First-principles data

HSE06@PBE run on Ba1 Mg2 P2 in P-3m1, (10-10) plane strained biaxially by +2.4% finished: theoretical smallest valence-to-conduction band gap at the same k-point = 2.294 eV
DFT-PBE run on SrBaTi2O6 in Amm2 finished: theoretical smallest valence-to-conduction band gap at the same k-point = 2.435 eV; vs observed: SrBaTi2O6 (alloy, Pm-3m): smallest direct gap = 3.96 eV (film, optical transmittance)
r2SCANh run on clinosafflorite (CoAs2), applied [010]–[001] shear of +1.5% (remark: doubtful: the step to a band edge, which was taken from another method's bands, may not hold here) finished: theoretical smallest valence-to-conduction band gap at the same k-point = 0.759 eV; vs observed: unstrained CoAs2 (P21/c): band gap = 0.35 eV (thermal gap, approximate)
HSEsol run on ordered CaHf0.5Zr0.5O3 in Fm-3m, fixed Pb2HfZrO6 cell finished: theoretical smallest valence-to-conduction band gap at the same k-point = 4.929 eV
DFT-r2SCAN run on ordered Zn0.5Cd0.5CO3 in R-3 finished: theoretical smallest valence-to-conduction band gap at the same k-point = 4.698 eV
WC run on rock-salt PbS, (001) plane strained biaxially by +1.5% finished: theoretical smallest valence-to-conduction band gap at the same k-point = 0.444 eV; vs observed: unstrained PbS (rocksalt, Fm-3m): smallest direct gap = 0.41 eV (300 K, direct)
HSEsol run on ordered Zr0.25Hf0.75O2 in C222 finished: theoretical smallest valence-to-conduction band gap at the same k-point = 5.811 eV
DFT-HSE06 run on ordered InP0.5As0.5 in Pmn21 finished: theoretical smallest valence-to-conduction band gap at the same k-point = 0.907 eV
DFT-HSE06 run on wurtzite SiGe in P63mc finished: theoretical smallest valence-to-conduction band gap at the same k-point = 1.041 eV
DFT (LDA) run on Ge2 S5 Sc2 in P-3m1 finished: theoretical smallest valence-to-conduction band gap at the same k-point = 0.869 eV
revPBE+D3(BJ) run on S2 Si1 in P21/c, ε_biax = +1.5% in the (100) plane, all other strains zero finished: theoretical smallest valence-to-conduction band gap at the same k-point = 2.810 eV
DFT-HSE06 run on ordered Cd0.5Zn0.5O in R3m finished: theoretical smallest valence-to-conduction band gap at the same k-point = 1.416 eV
DFT-r2SCAN run on Al1 In1 N3 Sc1 in P3m1, fixed ScGaAlN3 cell finished: theoretical smallest valence-to-conduction band gap at the same k-point = 2.809 eV
DFT-PBE run on zinc-blende ZnS, uniaxial strain ε = -1.6% along [001] finished: theoretical smallest valence-to-conduction band gap at the same k-point = 1.984 eV; vs observed: unstrained ZnS (zincblende, F-43m): band gap = 3.54 eV (300 K, direct)
HSE06@PBE run on Ge1 S1, 2D sheet, strained -1.2% along both in-plane axes finished: theoretical smallest valence-to-conduction band gap at the same k-point = 1.885 eV
optB88-vdW run on ordered W0.25Mo0.75Te2 in Imm2, ε_biax = -3.6% in the (001) plane, all other strains zero finished: theoretical smallest valence-to-conduction band gap at the same k-point = 0.846 eV
DFT-PBEsol run on ordered Mg0.5Zn0.5Se in P-4m2, ε_biax = +1% in the (100) plane, all other strains zero finished: theoretical smallest valence-to-conduction band gap at the same k-point = 1.498 eV
DFT-PBEsol run on ordered Mg0.5Cd0.5S0.5Se0.5 in Pmm2, (001) plane strained biaxially by -2% finished: theoretical smallest valence-to-conduction band gap at the same k-point = 1.554 eV
GLLB-SC run on HfSiO4 in I-4m2, on the lattice of HfTiO4 finished: theoretical smallest valence-to-conduction band gap at the same k-point = 6.631 eV
PBE0 run on Pb2HgZnS4 in Cm, on the lattice of Cd2HgZnS4 finished: theoretical smallest valence-to-conduction band gap at the same k-point = 1.977 eV
HSE06@PBE run on GaP in R-3m finished: theoretical smallest valence-to-conduction band gap at the same k-point = 1.926 eV; vs observed: GaP (zincblende, F-43m): smallest direct gap = 2.78 eV (300 K, at zone centre)
RPBE run on ordered Mg0.375Zn0.625O in Pm, ordered Pm structure with 42% unlike-atom pairs finished: theoretical smallest valence-to-conduction band gap at the same k-point = 1.769 eV
GW (G0W0@LDA) run on B2 CsF finished: theoretical smallest valence-to-conduction band gap at the same k-point = 9.157 eV
PBE0@PBE run on GeSi4C5 in I-4 finished: theoretical smallest valence-to-conduction band gap at the same k-point = 3.625 eV
DFT-PBE run on S2 Sn1 in Fd-3m, (001) plane strained biaxially by -0.5% finished: theoretical smallest valence-to-conduction band gap at the same k-point = 1.234 eV; vs observed: unstrained S2 Sn1 (CdI2 type, P-3m1): smallest direct gap = 2.88 eV (single crystal, forbidden direct transitions, optical absorption)
DFT-PBE run on Ca1 O6 Sn1 Sr1 Ti1 in Pmmm, at 5 GPa finished: theoretical smallest valence-to-conduction band gap at the same k-point = 3.149 eV
B3LYP run on Au1 F4 In1 in Cmmm finished: theoretical smallest valence-to-conduction band gap at the same k-point = 1.762 eV
DFT-PBE run on alpha-MnTe (remark: doubtful: the gap is so narrow that the bands may be crossed or inverted) finished: theoretical smallest valence-to-conduction band gap at the same k-point = 0.473 eV; vs observed: smallest direct gap = 1.3 eV (NiAs type, approximate)
HSE06@PBE run on Al1 Li1 Nb1 O6 Sb1 in Pm finished: theoretical smallest valence-to-conduction band gap at the same k-point = 4.607 eV
HSE06@PBE run on ordered Sn0.25Si0.75C in P3m1, (0001) plane strained biaxially by +3% finished: theoretical smallest valence-to-conduction band gap at the same k-point = 3.514 eV
PBE0@PBE run on As2 Ga6 P3 Sb1 in Cm finished: theoretical smallest valence-to-conduction band gap at the same k-point = 1.692 eV
DFT (LDA) run on Pb2 Se4 Si1 in P21/c finished: theoretical smallest valence-to-conduction band gap at the same k-point = 1.688 eV